Computed values

[r²SCAN] HgMgSe2 (P3m1): volume = 27.9 Å³/atom
[SCAN] In2 Te3, sheet, using the Sb2Te3 cell parameters (remark: doubtful): hole mass (harmonic mean over directions) = 0.256 m_e
[RPBE] rhombohedral Hf3 N4 Nb1 (R-3m, #166), -3% equibiaxial strain in (0001): energy relative to the unstrained cell = 28.79 meV/atom, mean in-plane stress, positive in tension = -13.50 GPa
[CHGNet 0.3.0 (machine-learned potential)] calcite-type FeBO3 (remark: not the ground state; without LO-TO splitting): highest zone-center phonon = 1042 cm-1
[PET-OMat-S (machine-learned potential)] hexagonal ordered Na0.5Li0.5Se (P63/mmc, #194) (remark: without LO-TO splitting): highest zone-center phonon = 223 cm-1
[GGA-PBEsol] orthorhombic ordered Sn0.5Ge0.5O2 (Cmmm, #65), -2% equibiaxial strain in (001): lattice constant a = 6.321 Å, lattice constant b = 6.431 Å, lattice constant c = 3.107 Å, density = 6.715 g/cm³, mean distance to the nearest neighbour = 1.912 Å, shortest distance from Sn to its first shell of neighbours = 2.036 Å
[GGA-PBE] delafossite AgInO2 (R-3m, #166): bulk modulus = 109 GPa
[r²SCAN] B2 CoFe (Pm-3m, #221): magnetic moment = 2.41 μB/atom [observed: saturation moment per atom 2.5 μB (0 K)]
[GGA-PBE] trigonal Au7 Bi3 Pd3 Sn2 (P3m1, #156): calculated band gap = 0.00 eV
[GGA-PBEsol] tetragonal Al4 Cu1 Ru1 (P4/mmm, #123): volume = 16.4 Å³/atom
[PBE+D3(BJ)] trigonal As1 Br1 Zn2 (P3m1, #156): lattice constant a = 4.125 Å, lattice constant c = 6.832 Å, density = 4.710 g/cm³, mean distance to the nearest neighbour = 2.447 Å
[r²SCAN] tetragonal Co2 Fe1 Pd1 (I4/mmm, #139), +1.2% equibiaxial strain in (001): strain normal to the (001) plane = -1.474 %
[PBE+U] orthorhombic Ba1 La3 Ni2 O8 (Amm2, #38): largest spin moment on one atom = 1.660 μB
[PET-OMAD-S (machine-learned potential)] rhombohedral ordered Hf0.5Zr0.5C (R-3m, #166), +2.4% equibiaxial strain in (11-20): energy relative to the unstrained cell = 20.59 meV/atom, mean in-plane stress, positive in tension = 11.19 GPa
[r²SCAN] AuCoAs (P-62m), at 2.5 GPa: density of states within about 0.2 eV of the Fermi level = 0.565 states/eV per atom, spin polarisation near the Fermi level = -25.73 %, largest spin moment on one atom = 1.682 μB
[GGA-PBEsol] WMoSi4 (C2/m), +1% biaxial strain in the (001) plane: density of states within about 0.2 eV of the Fermi level = 0.091 states/eV per atom, energy relative to the unstrained cell = 4.123 meV/atom, mean in-plane stress, positive in tension = 5.145 GPa
[LAK] La2PbSnO6 (R-3) (remark: doubtful: it includes the strain energy of another functional's geometry): formation energy = -2.73 eV/atom
[GGA-PBEsol] ilmenite-type AgBiO3, +3.6% uniaxial deformation along [0001]: volume = 14.7 Å³/atom [observed: unstrained AgBiO3 (R-3): volume 14.81 Å³/atom (diffraction)]
[HSE06@PBE] orthorhombic Br1 Cl1 N2 Zr2 (Pmm2, #25), -0.8% equibiaxial strain in (001): calculated band gap = 3.21 eV
[GGA-PBEsol] cubic Ag1 Cu2 Sb1 (F-43m, #216), at 6 GPa: volume = 15.4 Å³/atom
[WC] cubic Al1 F3 (Pm-3m, #221): electron effective mass = 0.61 m_e
[SevenNet-0 (machine-learned potential)] rhombohedral Cu3 Mg2 O5 (R3m, #160): shear modulus (Hill average) = 22.35 GPa, Young's modulus (Hill average) = 62.97 GPa, elastic constant C11 = 170.5 GPa, elastic constant C12 = 110.6 GPa, elastic constant C13 = 83.64 GPa, elastic constant C33 = 147.4 GPa
[r²SCAN] cubic O4 Si1 Zr1 (F-43m, #216), -1.5% equibiaxial strain in (110): volume = 23.1 Å³/atom [observed: unstrained O4 Si1 Zr1 (I41/amd): volume 10.90 Å³/atom (diffraction)]
[PET-OMat-S (machine-learned potential)] HfNiGeSi (Pm), +1.2% biaxial strain in the (001) plane: energy relative to the unstrained cell = 2.143 meV/atom, mean in-plane stress, positive in tension = 1.740 GPa
[PET-OMat-S+D3(BJ) (machine-learned potential)] Ga4AlP5 (R3m): elastic constant C44 = 44.36 GPa, Poisson's ratio (Hill average) = 0.249, Vickers hardness (empirical estimate) = 7.567 GPa, longitudinal speed of sound in a polycrystal = 6.293 km/s, transverse speed of sound in a polycrystal = 3.636 km/s, elastic Debye temperature = 441.4 K
[r²SCAN] rhombohedral Ga1 In1 O4 Zn1 (R3m, #160) (remark: doubtful): hole mass (harmonic mean over directions) = 1.202 m_e
[SevenNet-0 (machine-learned potential)] monoclinic Ge1 In2 O8 Zn3 (Cm, #8): lowest optical phonon at the zone centre (negative if imaginary) = 76.02 cm⁻¹
[GGA-PBE] NiAs-type NiBi: volume = 19.8 Å³/atom
[GGA-PBE] monoclinic Co1 Ni1 Si2 (P21, #4): lattice constant a = 4.459 Å, lattice constant b = 4.466 Å, lattice constant c = 4.468 Å, density = 6.487 g/cm³, mean distance to the nearest neighbour = 2.338 Å, β of the conventional cell = 90.29 °
[PET-OMat-S+D3(BJ) (machine-learned potential)] monoclinic As1 In3 P2 (Cm, #8), -3% equibiaxial strain in (001): volume = 25.5 Å³/atom
[GGA-PBEsol] monoclinic ordered Sn0.25Si0.75O2 (C2/m, #12), +2% equibiaxial strain in (010): lowest optical phonon at the zone centre (negative if imaginary) = 125.9 cm⁻¹, mean electronic relative permittivity = 3.783, long-wavelength refractive index (mean over directions) = 1.945
[LAK] Ge1 S1 Se1, sheet, in-plane εxx = εyy = +4% (remark: doubtful): electron affinity = 6.06 eV